Calculated properties

1. CoAu5 in #123: DFT (LDA) density of states within about 0.2 eV of the Fermi level 0.777 states/eV per atom, spin polarisation near the Fermi level -66.89 %, largest spin moment on one atom 1.665 μB, magnetocrystalline anisotropy (positive for an easy axis) 0.054 meV/atom, magnetocrystalline anisotropy per volume (positive for an easy axis) 0.544 MJ/m³, orbital moment of the most magnetic element 0.063 μB
2. Ta2Au2C in #166: DFT-r2SCAN density of states within about 0.2 eV of the Fermi level 0.413 states/eV per atom, shear modulus (Hill average) 64.81 GPa, Young's modulus (Hill average) 175.7 GPa, elastic constant C11 270.6 GPa, elastic constant C12 152.5 GPa, elastic constant C13 167.7 GPa
3. Hf2TiSe3Te3 in #156: DFT-r2SCAN density of states within about 0.2 eV of the Fermi level 0.222 states/eV per atom
4. LaScP2 in #166: optB88-vdW density of states within about 0.2 eV of the Fermi level 0.130 states/eV per atom
5. MnHgSSe in P3m1: DFT-PBEsol (remark: not the ground state) density of states within about 0.2 eV of the Fermi level 0.077 states/eV per atom, spin polarisation near the Fermi level 36.68 %, largest spin moment on one atom 4.250 μB
6. VTaCTe2 in #156: r2SCAN+D3(BJ) density of states within about 0.2 eV of the Fermi level 0.320 states/eV per atom
7. Ti3Pt in #63: DFT-HSE06 (remark: doubtful: it relaxed to a cell whose proportions differ from the given one's by over 8%) density of states within about 0.2 eV of the Fermi level 0.630 states/eV per atom, shear modulus (Hill average) 34.81 GPa, Young's modulus (Hill average) 96.84 GPa, Poisson's ratio (Hill average) 0.391, longitudinal speed of sound in a polycrystal 4.815 km/s, transverse speed of sound in a polycrystal 2.038 km/s
8. K2MoF6 in #164: vdW-DF2 density of states within about 0.2 eV of the Fermi level 0.815 states/eV per atom, spin polarisation near the Fermi level 100 %, largest spin moment on one atom 1.666 μB
9. ordered Al0.5Ga0.5 in #221: DFT-r2SCAN density of states within about 0.2 eV of the Fermi level 0.374 states/eV per atom, mean Fermi velocity 17.40 10⁵ m/s, energy relative to the Amm2 structure 54.32 meV/atom
10. Nb5CrMn4 in #123: vdW-DF2 density of states within about 0.2 eV of the Fermi level 0.612 states/eV per atom, largest spin moment on one atom 0.004 μB
11. Sc3RhIr2Ge3 in #38: DFT-r2SCAN density of states within about 0.2 eV of the Fermi level 0.300 states/eV per atom
12. MnTe2 (manganese ditelluride) in #166, -1.6% (0001) biaxial strain: rev-vdW-DF2 density of states within about 0.2 eV of the Fermi level 0.708 states/eV per atom, spin polarisation near the Fermi level -21.90 %, largest spin moment on one atom 2.818 μB, energy relative to the unstrained cell 2.371 meV/atom, mean in-plane stress, positive in tension -0.859 GPa; vs experimental value: unstrained MnTe2 (Pa-3): ordered moment 4.28 μB (for Mn, at 4 K)
13. Zr2Pt6B in #225, cell parameters taken from V2Pt6B: SCAN density of states within about 0.2 eV of the Fermi level 1.003 states/eV per atom
14. CdSnTe2 in P4/mmm, on the lattice of PbSnTe2: DFT (LDA) density of states within about 0.2 eV of the Fermi level 0.261 states/eV per atom, mean Fermi velocity 6.079 10⁵ m/s, shear modulus (Hill average) 20.73 GPa, Young's modulus (Hill average) 50.90 GPa, elastic constant C11 58.19 GPa, elastic constant C12 24.33 GPa
15. rock-salt GaTe in Fm-3m, -0.5% uniaxial strain along [110]: DFT-PBEsol density of states within about 0.2 eV of the Fermi level 0.386 states/eV per atom, mean Fermi velocity 11.77 10⁵ m/s, energy relative to the unstrained cell 0.104 meV/atom, uniaxial stress, positive in tension -0.268 GPa
16. Ta5Mo2 in #166: DFT-HSE06 density of states within about 0.2 eV of the Fermi level 0.726 states/eV per atom